[DFT-HSE06] RbH3O2 (space group Cmc21), K substituting for Rb, 1 in 6: a-axis length = 4.178 angstrom, b = 11.24 angstrom, c = 5.976 angstrom, doped-site bond distance d_avg, averaged over the 22 nearest neighbours = 3.101 angstrom, ΔV_atom/V_atom = -1.719 %
[r2SCAN+D3(BJ)] monoclinic Mo2WS6 (space group Cm): a-axis length = 5.494 angstrom, b = 9.516 angstrom, c = 6.425 angstrom
[DFT-r2SCAN] monoclinic NbHf4C5 (space group C2/m), Zr at the Hf position (site 1 of 2), site fraction 1/12: a-axis length = 5.645 angstrom, b = 3.259 angstrom, c = 13.45 angstrom, doped-site bond distance d_avg, averaged over the 6 nearest neighbours = 2.330 angstrom, ΔV_atom/V_atom = 0.307 %
[DFT-r2SCAN] orthorhombic NiWSi (space group Pnma): a-axis length = 6.027 angstrom, b = 3.588 angstrom, c = 6.955 angstrom, density = 11.95 g/cm3, mean NN distance = 2.361 angstrom, minimum interatomic distance = 2.259 angstrom
[DFT-r2SCAN] tetragonal Pd2Ca2Sr (space group P4/mbm), Ni at the Pd position, site fraction 1/12: a-axis length = 7.942 angstrom, c = 4.231 angstrom, doped-site bond distance d_avg, averaged over the 9 nearest neighbours = 3.075 angstrom, ΔV_atom/V_atom = -0.345 %
[DFT-r2SCAN] SrLa2AlO (space group P2/m), N substituting for O, 1 in 6: a-axis length = 5.072 angstrom, b = 5.102 angstrom, c = 5.073 angstrom, doped-site bond distance d_avg, averaged over the 6 nearest neighbours = 2.516 angstrom, ΔV_atom/V_atom = 0.735 %
[DFT-r2SCAN] monoclinic AlGa5P4As2 (space group Pm), Pb at the Ga position (site 3 of 5), 5% Pb doping: a-axis length = 6.809 angstrom, b = 3.938 angstrom, c = 9.616 angstrom, doped-site bond distance d_avg, averaged over the 4 nearest neighbours = 2.682 angstrom, ΔV_atom/V_atom = 1.883 %
[DFT-r2SCAN] stannite-type copper zinc germanium sulfide, Cr at the Cu position, site fraction 1/10: a-axis length = 5.288 angstrom, c = 10.71 angstrom, doped-site bond distance d_avg, averaged over the 4 nearest neighbours = 2.392 angstrom, ΔV_atom/V_atom = 1.116 %
[DFT-r2SCAN] hexagonal Ir3Mo (space group P6_3/mmc): a-axis length = 5.502 angstrom, c = 4.388 angstrom; vs expt.: a = 5.487, c = 4.385 Å (polycrystal, X-ray powder diffraction)
[DFT-r2SCAN] monoclinic Zn2Cd2Mg3O7 (space group Cm), Al at the Zn position (site 1 of 2), site fraction 1/6: a-axis length = 10.95 angstrom, b = 3.288 angstrom, c = 10.07 angstrom, doped-site bond distance d_avg, averaged over the 4 nearest neighbours = 1.790 angstrom, ΔV_atom/V_atom = -0.402 %
[DFT-r2SCAN] rhombohedral Sc4YMgSe8 (space group R3m): a-axis length = 7.957 angstrom, c = 19.80 angstrom
[HSE06+D3] trigonal Al2Mg2S3Te2 (space group P-3m1): a-axis length = 3.928 angstrom, c = 16.12 angstrom, density = 3.499 g/cm3, mean NN distance = 2.419 angstrom, mean layer spacing = 16.12 angstrom
[DFT-r2SCAN] TiNbO4 (space group Cm): a-axis length = 8.939 angstrom, b = 6.703 angstrom, c = 7.315 angstrom, cell angle beta (conventional cell) = 114.2 deg
[DFT-HSE06] Al2B4N5As (space group R3): a-axis length = 4.977 angstrom, c = 15.13 angstrom
[DFT-r2SCAN] B2 IrSc (space group Pm-3m): a-axis length = 3.212 angstrom; vs expt.: a = 3.205 Å (CsCl type)
[DFT-HSE06] orthorhombic TaYN2O (space group Pmc2_1): a-axis length = 3.655 angstrom, b = 6.137 angstrom, c = 5.777 angstrom, density = 8.044 g/cm3, mean NN distance = 2.022 angstrom, minimum interatomic distance = 1.897 angstrom
[r2SCAN+D3(BJ)] orthorhombic TaCl3Br (space group Immm), S at the Br position, site fraction 1/8: a-axis length = 6.902 angstrom, b = 8.133 angstrom, c = 9.257 angstrom, doped-site bond distance d_avg, averaged over the 2 nearest neighbours = 2.337 angstrom, ΔV_atom/V_atom = -0.286 %
[DFT-r2SCAN] monoclinic GaHf2Si2 (space group C2/m): a-axis length = 8.525 angstrom, c = 3.759 angstrom, density = 9.616 g/cm3, mean NN distance = 2.562 angstrom, average distance from Hf to its 8 nearest neighbors = 2.795 angstrom
[DFT-HSE06] Mg2Cd3S4Se (space group Imm2), Te substituting for S (site 2 of 4), 1 in 20: a-axis length = 4.160 angstrom, b = 4.167 angstrom, c = 29.24 angstrom, doped-site bond distance d_avg, averaged over the 4 nearest neighbours = 2.778 angstrom, ΔV_atom/V_atom = 1.322 %
[DFT-r2SCAN] cubic AuYCaGe (space group F-43m): a-axis length = 7.184 angstrom
[r2SCAN+rVV10] Pb3GeSe4 (space group C2/m): a-axis length = 13.94 angstrom, b = 8.136 angstrom, c = 9.613 angstrom, density = 6.976 g/cm3, mean NN distance = 2.653 angstrom, cell angle beta (conventional cell) = 118.1 deg
[DFT-r2SCAN] cubic Al4TiHf (space group F-43m): a-axis length = 7.342 angstrom
[DFT-PBEsol] trigonal GaMg2 (space group P31c), Si at the Ga position (9-fold site), site fraction 1/18 (remark: doubtful: the cells may differ in a second way, such as a distortion that only some of them made, so their differences needn't come from the stated change): a-axis length = 7.773 angstrom, c = 6.742 angstrom
[DFT-r2SCAN] trigonal ZnFe2Ba3O9 (space group P-3m1): a-axis length = 5.584 angstrom, c = 6.864 angstrom